First-principles data

Experiment gives CaFCl (P4/nmm) a volume of 17.23 Å³/atom (diffraction). When CaFCl (P6_3/mmc, No. 194) is calculated with PET-OMAD-S (machine-learned potential), the volume is 18 Å³/atom.
Measurements on ZnTiO3 (R-3) find a = 5.077, c = 13.92 Å (ecandrewsite (ilmenite type), powder) and a density of 5.12 g/cm³ (298 K). We ran PBEsol on ecandrewsite (zinc metatitanate) and found that its lattice constant a is 5.063 Å, its lattice constant c is 13.83 Å, its density is 5.233 g/cm³, its mean distance to the nearest neighbour is 1.899 Å, its shortest distance from Ti to its first shell of neighbours is 1.870 Å and its longest distance from Ti to its first shell of neighbours is 2.077 Å.
When Sr2HfRuO6 (I4/m, No. 87) (-1% isotropic strain within the (100) plane) is calculated with SevenNet-0 (machine-learned potential), the volume is 13 Å³/atom.
When Sc2PCl3 (P4/mmm, No. 123) (uniaxial strain ε = +3% along [110]) is calculated with revPBE, the calculated band gap is 0.0 eV.
As measured, CaC2 (P-1) has a volume of 16.32 Å³/atom (diffraction). We ran PET-MAD-S 1.6 (machine-learned potential) on CaC2-I (I4/mmm) and found that its volume is 16 Å³/atom.
When CrNiSb (P-62m, No. 189) is calculated with PET-OMat-S (machine-learned potential), the shear modulus (Hill average) is 29.26 GPa, the Young's modulus (Hill average) is 78.93 GPa, the elastic constant C11 is 130.0 GPa, the elastic constant C12 is 61.81 GPa, the elastic constant C13 is 70.64 GPa and the elastic constant C33 is 117.8 GPa.
When ordered Si0.125Ge0.875 (Cm, No. 8) (4 GPa) is calculated with r²SCAN, the lattice constant a is 14.59 Å, the lattice constant b is 3.909 Å, the lattice constant c is 6.768 Å, the density is 5.211 g/cm³, the mean distance to the nearest neighbour is 2.390 Å and the shortest distance from Ge to its first shell of neighbours is 2.370 Å.
When TiOs2 (P6_3/mmc, No. 194) (at the lattice parameters of ZrOs2) is calculated with PBEsol, the density of states within about 0.4 eV of the Fermi level is 1.088 states/eV per atom.
When MoNbCN (R3m, No. 160) is calculated with r²SCAN, the volume is 11 Å³/atom.
We ran PBE+D3 on Pb2O3 (Cmcm) and found that its mean electron effective mass is 0.57 m_e.
When RuFe2Co (P4/mmm) is calculated with MACE-MPA-0 (machine-learned potential), the lowest optical phonon at the zone centre (negative if imaginary) is 140.3 cm⁻¹.
We ran PBE+D3(BJ) on NiNb2S5 (Cmcm) (-0.75% biaxial strain in the (010) plane) and found that its density of states within about 0.4 eV of the Fermi level is 0.287 states/eV per atom, its energy relative to the unstrained cell is 1.162 meV/atom and its mean in-plane stress, positive in tension is -1.157 GPa.
As measured, unstrained SiC (P3m1) has a volume of 10.35 Å³/atom (diffraction). We ran PET-OMat-S (machine-learned potential) on 14H-SiC (P3m1) (+0.75% biaxial strain in the (10-10) plane) and found that its volume is 11 Å³/atom.
We ran PBEsol on WPN3 (Amm2, No. 38) (+1% isotropic strain within the (010) plane) and found that its longest distance from W to its first shell of neighbours is 2.028 Å and its strain normal to the (010) plane is -0.770 %.
We ran LAK on Ta2NbN3 (P-6) (remark: doubtful: it includes the strain energy of another functional's geometry) and found that its formation energy is -1.3 eV/atom.
We ran PBE+D3(BJ) on Cd2AsI (P3m1, No. 156) and found that its volume is 33 Å³/atom.
We ran LDA on MoRe3 (P6_3/mmc, No. 194) (remark: doubtful: it includes the strain energy of another functional's geometry) and found that its energy relative to the Pmm2 structure is -2.06 meV/atom.
We ran PBEsol on Ti2HfCN2 (Immm, No. 71) (-2.4% isotropic strain within the (100) plane) and found that its lattice constant a is 3.109 Å, its lattice constant b is 4.285 Å, its lattice constant c is 8.950 Å, its density is 8.752 g/cm³, its mean distance to the nearest neighbour is 2.141 Å and its shortest distance from N to its first shell of neighbours is 2.143 Å.
Experimentally, unstrained WSe2 (layer-type, P63/mmc) has a band gap of 1.2 eV. When 2H-tungsten(IV) selenide (-1% isotropic strain within the (0001) plane) is calculated with HSE06@PBE, the calculated band gap is 1.3 eV.
When Cu5AuSn2 (Amm2, No. 38) is calculated with PBE, the volume is 16 Å³/atom.
When 1T-TiSe2 (P-3m1) is calculated with PBE+D3(BJ) (remark: without LO-TO splitting), the highest zone-center phonon frequency is 313 cm-1.
When a freestanding sheet of SnPt4Se10 (+1% in-plane biaxial strain) is calculated with PBE, the electron affinity is 4.4 eV.
We ran PET-OMAD-S (machine-learned potential) on Ag2GaAlS4 (I-4) and found that its lowest optical phonon at the zone centre (negative if imaginary) is 34.51 cm⁻¹.
We ran SevenNet-0 (machine-learned potential) on SrSc2HfO6 (Imm2) and found that its volume is 13 Å³/atom.